Simulation summary

We ran HSE06 hybrid DFT on a V_I× center (next to 1 Ga, 3 In and 2 Na) in NaIn₂GaI₄ [P2/m] (32 atoms/cell) (remark: doubtful: a hybrid seldom loses a moment, so this one has probably kept a false state from its start) and found that its computed widest gap near the Fermi level is 1.318 eV, its computed gap between filled and empty levels is 0.000 eV, its net spin moment of the cell is 0.000 μB and its largest spin moment on one atom is 0.000 μB.
We ran r2SCAN meta-GGA on a Mg_Pd× center (next to 8 Mg and 6 Pd) in Mg₃HfPd₄ [P4/mmm] (32 atoms/cell) and found that its mean outward shift of the defect site's first shell of neighbours is 0.055 Å and its largest shift of a host atom is 0.134 Å.
When a V_Fe× center in HfFe₂B₂ [I4/mmm] (40-atom cell, chemical potentials of the pure elements) is calculated with DFT (PBEsol), the formation energy is 2.4 eV.
We ran r2SCAN meta-GGA on a S_Sn× center in a sheet of ZrSnS₄ (36 atoms/cell) (remark: doubtful) and found that its ionization potential is 6.9 eV.
We ran r²SCAN+SOC on Sc₃Au₂Ga₄ (0 0 1) [C2/m] (film thickness 21.9 Å) and found that its computed band gap is 0.0 eV.
When a neutral F vacancy in MnTiF6 [R-3] (32-atom cell) is calculated with r2SCAN meta-GGA, the mean outward shift of the defect site's first shell of neighbours is 0.117 Å and the largest shift of a host atom is 0.403 Å.
We ran r2SCAN meta-GGA on Ag₃NO₃Se [R3c] and found that its lattice constant a is 8.460 Å and its lattice constant c is 11.56 Å. In the lab, it shows a = 8.462, c = 11.372 Å (crystal structure determination).
We ran vdW-DF3-opt1 on Al substituting for Zn (site 2 of 3) in Ba2Zn4In3Sn [P-4m2] (1 in 16) and found that its density of states within about 0.4 eV of the Fermi level is 0.426 states/eV per atom.
We ran rMS-RPBEl on TiMn2Al [Fm-3m] (remark: doubtful) and found that its density of states within about 0.4 eV of the Fermi level is 0.545 states/eV per atom, its spin polarisation near the Fermi level is -80.32 % and its largest spin moment on one atom is 1.928 μB.
When an Al_Pt center in Zr₄PtAg [P4/mmm] (1/4 substitution) is calculated with HSE06 hybrid DFT, the substitution energy is 1.8 eV.
We ran AM05 on LaZnSi (1 1 0) [I4₁md] (film thickness 6.0 Å) and found that its computed band gap is 0.0 eV.
We ran HSE03 on Ni₁₀Sn₃ [P6₃/m] and found that its density of states within about 0.4 eV of the Fermi level is 0.714 states/eV per atom.
When IrIBr₂ [C2] is calculated with r²SCAN+rVV10, the mean distance from I to its 2 nearest neighbours is 2.638 Å and the mean distance from Br to its 2 nearest neighbours is 2.510 Å.
We ran r²SCAN+rVV10 on a Si_As center (site 1 of 6) in In₂Ga₅PAs₆ [Cm] (1/18 substitution) (remark: doubtful) and found that its substitution energy is 1.5 eV.
When a Teᵢ× center in ordered In₀.₇₅Ga₀.₂₅Te [Pmmm] (32 atoms/cell) is calculated with DFT-LDA, the density of states within about 0.4 eV of the Fermi level is 0.406 states/eV per atom.
When Cs₂ScCl₅ [P4/mmm] is calculated with DD-RSH-CAM, the computed widest gap near the Fermi level is 7.589 eV and the computed gap between filled and empty levels is 7.589 eV.
When the (11-20) surface of TaNi2P2 [P-3m1] (14.6 Å film) is calculated with TM (remark: doubtful: it includes the strain energy of another functional's geometry), the surface energy is 1.8 J/m2.
When Bi2Sb4O8BrCl [I4/mmm] is calculated with SG4, the volume is 16 Å³/atom.
We ran DFT-LDA on SrCa5Sn10 [Amm2] (remark: doubtful: it includes the strain energy of another functional's geometry) and found that its energy of mixing from Sr3Sn5 and Ca3Sn5 in the Cmcm structure is 11.79 meV/atom.
We ran HSE06 hybrid DFT on matlockite-type gadolinium oxychloride and found that its computed band gap is 6.0 eV.
When Co₃PtPd₂ (1 0 0) [C2/m] (film thickness 16.4 Å) is calculated with HSE06 hybrid DFT, the computed band gap is 0.0 eV.
When Mg₇CoGe₆O₂₁ [P1̄] (two solute atoms near each other) is calculated with r²SCAN+rVV10 (remark: doubtful: it includes the strain energy of another functional's geometry), the interaction energy of the pair (negative for attraction) is -1.627 eV.
When a Zn_Co center (next to 4 Co and 8 Ni) in Co₃Ni₈ [C2/m] (dopant: Zn, 16.7%) is calculated with DFT-LDA, the density of states within about 0.4 eV of the Fermi level is 1.337 states/eV per atom, the spin polarisation near the Fermi level is -63.94 %, the net spin moment of the cell is 17.45 μB and the largest spin moment on one atom is 1.630 μB.
When MgSc₂Ni (1 1 0) [P4/mmm] (film thickness 4.5 Å) is calculated with DFT (PBEsol), the work function is 3.4 eV.